Simulation summary

r2SCAN+U run on Lu2Sn2O7 (Fd-3m) finished: cell volume per atom = 12.4 Å3/atom
DFT-r2SCAN run on sulvanite-type copper vanadium telluride finished: cell volume per atom = 25.7 Å3/atom
DFT-r2SCAN run on SrZrN2 (P4/nmm) finished: cell volume per atom = 17.0 Å3/atom
DFT-HSE06 run on orthorhombic B1 Be1 Cu1 N8 Si4 Zn1 (Pmn2_1) finished: cell volume per atom = 8.8 Å3/atom
DFT-r2SCAN run on monoclinic Hf2 O6 Ti1 (P2_1/c) finished: cell volume per atom = 11.4 Å3/atom
DFT-r2SCAN run on triclinic Cu1 Na3 Nb2 O12 Sb2 (P-1) finished: cell volume per atom = 12.8 Å3/atom
r2SCAN+rVV10 run on hexagonal In2 S6 Ta3 (P-62m) finished: cell volume per atom = 20.7 Å3/atom
DFT-r2SCAN run on monoclinic Cu2 Hf1 S6 Si2 (C2) finished: cell volume per atom = 19.7 Å3/atom
DFT-r2SCAN run on tetragonal Al16 Hf16 Ni31 Pb1 (I-4m2) finished: cell volume per atom = 14.0 Å3/atom
r2SCAN+U+rVV10 run on triclinic copper bismuthate (Bi2CuO4) (P-1) finished: cell volume per atom = 14.5 Å3/atom; vs observed: Bi2CuO4 (P4/ncc): volume = 15.03 Å³/atom (290 K, diffraction)
DFT-r2SCAN run on orthorhombic F4 Rb1 Sc1 (Cmcm) finished: cell volume per atom = 17.7 Å3/atom
r2SCAN+rVV10 run on hexagonal Co1 Na3 Pt2 Sn3 (P-62m) finished: cell volume per atom = 20.1 Å3/atom